Simulation summary

| compound | space group | system | measured | functional | remark | result |
|---|---|---|---|---|---|---|
| Hg2BiCl (mercury bismuth chloride) | R3m, rhombohedral | - | - | SCAN | doubtful: it includes the strain energy of another functional's geometry | ΔHf -0.15 eV atom⁻¹ |
| tungsten phosphide | P-6m2, hexagonal | - | - | GGA-PBE | - | C13 167.9 GPa; C33 514.1 GPa; C44 170.7 GPa; Poisson's ratio (Hill) 0.253; aggregate compressional wave velocity VP 5.919 km s⁻¹; polycrystalline shear wave velocity 3.402 km s⁻¹ |
| ordered Sn0.2Ge0.8Te | I4/mmm, tetragonal | - | - | GGA-PBE | - | volume 28.4 Å³ per atom |
| MnFe2Co intermetallic | P3m1, trigonal | - | - | GGA-PBE | - | density of states within about 0.2 eV of the Fermi energy 1.310 states/eV per atom; mean Fermi speed 2.807 10⁵ m/s |
| In3NSb2 | I-4m2, tetragonal | - | - | LAK | - | density of states within about 0.2 eV of the Fermi energy 0.220 states/eV per atom |
| ordered Ge1.5Sn1.5N4 | R-3m, rhombohedral | +1% equibiaxial strain in (11-20) | - | GGA-PBEsol | - | electron effective mass 0.13 m₀ |
| CdZnS2 | P3m1 | P3m1 order with 38% unlike pairs | - | r²SCAN | - | ρ 4.484 g/cm^3; mean nearest-neighbour distance 2.394 Å; unit cell dimension a 3.966 Å; lattice parameter c 26.31 Å |
| rutile germanium dioxide | P42/mnm, tetragonal | at a pressure of 9 GPa | GeO2 (P42/mnm) at ambient pressure: volume 9.22 Å³/atom (diffraction) | MACE-MPA-0 (machine-learned potential) | - | volume 9.3 Å³ per atom |
| ordered LiCa2Zn0.5Cd0.5 | R-3m, rhombohedral | - | - | PET-MAD-S 1.6 (machine-learned potential) | - | G_VRH 16.09 GPa; Hill Young's modulus EH 39.94 GPa; C11 49.88 GPa; C12 15.15 GPa; C13 12.20 GPa; C33 52.75 GPa |
| ilmenite-type manganese metastannate | - | uniaxial strain ∥ [1-100]: -0.75% | - | GGA-PBEsol | doubtful | computed VBM–CBM gap 0.00 eV |
| ordered Hf0.5Zr0.5S2 | P-4m2, tetragonal | - | - | PET-OMAD-S (machine-learned potential) | - | ΔHf -1.38 eV atom⁻¹ |
| WVO4 (tungsten vanadium oxide) | I-4m2, tetragonal | - | - | GGA-PBEsol | - | density of states within about 0.2 eV of the Fermi energy 0.342 states/eV per atom |